Calculated properties

compound  space group  system  functional  remark  highest Γ-point phonon frequency [1/cm]  expt.
MoWSe2Te2  P-6m2, #187  -  MACE-MPA-0+D3(BJ) (machine-learned potential)  without LO-TO splitting  277  -
Fe2LaAlO6  R3, #146  -  PET-OMat-S (machine-learned potential)  without LO-TO splitting  664  -
TiSiN2O  Cc  -1% uniaxial strain along [001]  DFT-PBEsol  without LO-TO splitting  948  -
CuNaH2O2  C2, #5  -  MACE-MPA-0+D3(BJ) (machine-learned potential)  without LO-TO splitting  3461  -
Cu2FCl  P4/mmm, #123  -  DFT-PBEsol  without LO-TO splitting  328  -
Th3Ge2  P4/mbm  -2.25% biaxial strain in the (001) plane, other dimensions held  DFT-r2SCAN  without LO-TO splitting  202  -
ordered Hf0.75Zr0.25Se2  P-42m, #111  -  DFT-PBEsol  without LO-TO splitting  235  -
Tl4C3  R-3m  -  DFT (LDA)  without LO-TO splitting  454  -
Si3C  P-4m2, #115  (001) plane strained biaxially by +2.4%  DFT-PBEsol  without LO-TO splitting  599  -
Hg2O  Pn-3m  -  DFT-r2SCAN  without LO-TO splitting  312  -
W2Ta3C5  R-3m, #166  -  DFT-PBEsol  without LO-TO splitting  691  -
cubic Laves phase Al2Ca  -  -  PBE+D4  without LO-TO splitting  354  -
Ru2SrBaO6  Amm2, #38  -  MACE-MPA-0 (machine-learned potential)  without LO-TO splitting  526  -
ordered InTe0.5Se0.5  P63mc, #186  -  r2SCAN+D3(BJ)  without LO-TO splitting  215  -
Hf2N2S  P63/mmc  -4.5% biaxial strain in the (0001) plane  DFT-PBEsol  without LO-TO splitting  715  -
Cu2CdSnO4  C2/m  -  MACE-MPA-0 (machine-learned potential)  without LO-TO splitting  586  -
La2TiFeS6  Fm-3m  -  SevenNet-l3i5 (machine-learned potential)  without LO-TO splitting  480  -
SnPbGe2  P3m1, #156  -  PET-OMat-S (machine-learned potential)  without LO-TO splitting  210  -
Cs3La3Si2Br4  Cc  -  DFT-PBE  without LO-TO splitting  287  -
TaN  P63/mmc, #194  -  DFT-r2SCAN  without LO-TO splitting  680  -
PdAu2Cu3Sn2  Pm  -  PET-OMat-S (machine-learned potential)  without LO-TO splitting  183  -
RbY2CuS4  Cmcm  -  PET-MAD-S 1.6 (machine-learned potential)  without LO-TO splitting  329  -
GaAl5P3As3  Cm  -  GFN1-xTB (tight binding)  without LO-TO splitting  410  -
Ti2PdZn  P4/mmm  +2% biaxial strain in the (001) plane  MACE-MPA-0 (machine-learned potential)  without LO-TO splitting  204  -
LuGaO3  P3m1  -  DFT-PBEsol  without LO-TO splitting  683  -
Zn2CoTi  Fm-3m, #225  -  DFT-PBE  without LO-TO splitting  283  -
SnS  P63mc, #186  -  DFT (LDA)  without LO-TO splitting  271  -
ordered Ti0.5Zr0.5O2  Cmmm, #65  -  SevenNet-l3i5 (machine-learned potential)  without LO-TO splitting  752  Ti0.5Zr0.5O2 (alloy, Pbcn): highest zone-centre phonon = 799 cm⁻¹ (Raman spectroscopy)
AlFeLa2O6  Fm-3m, #225  -  SevenNet-l3i5 (machine-learned potential)  without LO-TO splitting  684  -
LaB3O6  C2, #5  -  DFT-PBE  without LO-TO splitting  1412  -
cinnabar HgTe  -  (0001) plane strained biaxially by +0.75%  PBE+D3  without LO-TO splitting  174  HgTe (zinc blende, F-43m): highest zone-centre phonon = 116 cm⁻¹ (film, 1.5 K, resonant Raman scattering)
Sr6CN2S  P4/mmm, #123  -  DFT-PBEsol  without LO-TO splitting  454  -